Ta2OsIrSi2 [Pmc21] by Meep, on r²SCAN -> contrast of the mask's dense lines 96.5 %, mask's difference in best focus between two pitches 4.9 nm
Ag₂InAlO₄ [P3̄m1] by r²SCAN's bands fitted to HSE06's (with spin-orbit coupling) -> band gap of the bands used, in HSE06 with spin-orbit coupling 2.03 eV
Ti₂V₂W₃Zn [P4mm] by r2SCAN -> states at Fermi level 0.88 per eV per atom
Hg2GeTe4 [I-42m] by HSE06 -> theoretical band gap 1.15 eV; vs observed: Hg2GeTe4 (I-4): band gap 0.4 eV (polycrystal, Goldsmid-Sharp estimate from the measured Seebeck maximum)
LiCa₄AlAs₄ [P2₁], carriers: electrons, per-atom: 0.05 by r2SCAN -> superconducting temperature with 0.05 electrons per atom in r2SCAN 0.3 K, superconducting temperature by anisotropic theory with 0.05 electrons per atom in r2SCAN 0.3 K, electron-phonon coupling λ with 0.05 electrons per atom in r2SCAN 0.35, logarithmic mean energy of the phonons that couple with 0.05 electrons per atom in r2SCAN 15.5 meV
cubic BaZrO3 [Pm-3m] by HSE06 -> volume 14.7 Å³/atom; vs observed: volume 14.73 Å³/atom (diffraction)
CuAlSiAs2S [C2221] by r²SCANh -> static permittivity 10.5
ZrNb3O6 [P6322], (10-11) surface by r2SCAN -> surface energy 1.52 J/m2
PdPtSe₂ [Pmmm], temperature: 300, grain: 50 by Boltzmann equation in PET-MAD, on a structure that the potential relaxed and DFT didn't -> share of the lattice thermal conductivity that is tunnelling between modes at 300 K by the Boltzmann equation in a learned potential 0.22 %, share of the heat-carrying phonons' scattering that is by four-phonon collisions at 300 K by the Boltzmann equation in a learned potential 8.7 %, free path beyond which half of the heat is carried at 300 K by the Boltzmann equation in a learned potential 78.8 nm, lattice thermal conductivity along a at 300 K by the Boltzmann equation in a learned potential 24.40 W/(m K), lattice thermal conductivity along b at 300 K by the Boltzmann equation in a learned potential 21.51 W/(m K), lattice thermal conductivity along c at 300 K by the Boltzmann equation in a learned potential 15.80 W/(m K)
ScNbO₄ [I4₁md], (100) slab by r2SCAN -> ionization energy 7.66 eV
VW₂Si₆ [I4/mmm] by r2SCAN -> density 8.25 g/cm³, energy above competing phases 17 meV/atom, cohesive energy 5.75 eV/atom, states at Fermi level 0.23 per eV per atom
AlSiAs [P3m1] by r2SCAN -> net moment 0.00 μB/atom
LiAlSi3As4 [Pmc21], temperature: 300 by r²SCAN+rVV10 -> lattice thermal conductivity along c at 300 K by the Boltzmann equation in r2SCAN 1.02 W/(m K)
Be₅C₂N₆ [C222] by HSE06 -> theoretical band gap 3.99 eV
RbTlS2 [I4/mcm] by r2SCAN -> energy of formation -0.78 eV/atom
Ba₂Sr₂HgMn₂O₉ [P321], (101̄0) slab by r²SCAN+U -> surface energy 0.95 J/m2